Simulation summary

Sb$_{2}$Te$_{3}$ (space group R$\bar{3}$m), pressure: 3 GPa / CHGNet 0.3.0+D3(BJ) (machine-learned potential) / frequency of the lowest Γ-point optical mode (negative values denote imaginary frequencies): 21.58 cm⁻¹
InBN2 (space group R3m) / PBE (remark: without LO-TO splitting) / ω$_{max}$(Γ): 1206 cm⁻¹
Si3CGe2 (space group Cm) / vdW-DF-cx / formation enthalpy: 0.3 eV/atom
MoGeSi (space group Cm) / MACE-MPA-0 (machine-learned potential) / bulk modulus B: 189 GPa
InGaSb2 (space group P3m1), +3% uniaxial strain along [1-100], other dimensions held / PET-OMAD-S (machine-learned potential) / frequency of the lowest Γ-point optical mode (negative values denote imaginary frequencies): 34.75 cm⁻¹
ZrSiO$_{4}$ (space group P2) / PBEsol (remark: without LO-TO splitting) / ω$_{max}$(Γ): 1065 cm⁻¹; vs measured: ZrSiO4 (zircon, tetragonal, I41/amd): highest zone-centre phonon = 1008 cm⁻¹ (Raman spectroscopy)
ordered Cd$_{0.75}$Hg$_{0.25}$S$_{0.25}$Te$_{0.75}$ (space group Ima2) / revPBE+D3 / hole conductivity effective mass (directional harmonic mean): 0.233 m0
RbNiPbO$_{4}$ (space group Pnma) / PBE+U / mean atomic volume: 18 Å³/atom